Compound	Space group	System	Method	Result	experiment
Pb<sub>2</sub>ZnF<sub>6</sub>	Aea2	-	hybrid DFT (HSE06)	average volume per atom 14.9 Å³/atom	-
ZnCo(SeO<sub>3</sub>)<sub>2</sub>	P2<sub>1</sub>	-	r2SCAN+U	average volume per atom 14.9 Å³/atom	-
α′-HfMo<sub>2</sub>O<sub>8</sub>	-	-	DD-r2SCANH with spin-orbit coupling	lowest direct band-to-band transition energy minus band gap in DD-r2SCANH 0.08 eV	-
RbFeF<sub>3</sub>	R-3m	-	r2SCAN+rVV10	largest local moment 3.48 μB; J<sub>s</sub> 0.32 T	RbFeF3 (perovskite, Pm-3m): ordered moment = 4.3 μB (for Fe, neutron diffraction); RbFeF3 (phase not stated): saturation moment per atom = 0.103 μB (1.46 K, weak spontaneous moment)
NaHF2	Pnma	no spin	DFT (PBE)	average volume per atom 17.3 Å³/atom	NaHF2 (R-3m): volume = 11.98 Å³/atom (diffraction)
GaThTaO<sub>6</sub>	Cm	-	DFT (r2SCAN)	formation energy per atom -3.14 eV per atom	-
LiFeO<sub>2</sub>	I-42d	transition: Néel	r2SCAN linear response, Monte Carlo	AFM transition temperature T_N from linear-response J<sub>ij</sub> 910 K	LiFeO2 (tetragonal, I41/amd): Néel temperature = 315 K (approximate)
Mn(BF<sub>4</sub>)F	I-4	-	r2SCAN+U	formation energy per atom -3.03 eV per atom	-
Rb3(OH)3·2H2O	Pm	-	r2SCAN+rVV10	D<sub>calc</sub> 3.15 g cm⁻³; formation energy with respect to competing phases 13 meV/atom; cohesive energy per atom 3.55 eV per atom	-
Na4LiAlO4	C2/c	-	DFT (PBE)	magnetic moment per atom 0.00 Bohr magnetons per atom	-
Zr<sub>2</sub>Co	I4/mcm	no spin	DFT (r2SCAN)	formation energy per atom -0.16 eV per atom	Zr2Co (I4/mcm): formation enthalpy = -79.3 kJ/mol (by direct synthesis calorimetry)
NaPbSb	P6<sub>3</sub>mc	-	DFT (r2SCAN)	D<sub>calc</sub> 5.98 g cm⁻³; formation energy with respect to competing phases -20 meV/atom; cohesive energy per atom 2.47 eV per atom	-
BiFeO<sub>3</sub>	P4mm	-	r2SCAN linear response, Monte Carlo	AFM transition temperature T_N from linear-response J<sub>ij</sub> 409 K	BiFeO3 (rhombohedrally distorted perovskite, R3c): Néel temperature = 370 °C, or 643 K
La2Fe2Co12Zn3	R3m	-	DFT (r2SCAN)	average volume per atom 13.8 Å³/atom	-
ZnBePN<sub>3</sub>	Cc	-	hybrid DFT (HSE06)	calculated energy band gap 5.67 eV	-
Ra2YPaO6	I4/m	-	DFT (r2SCAN)	formation energy per atom -3.58 eV per atom	-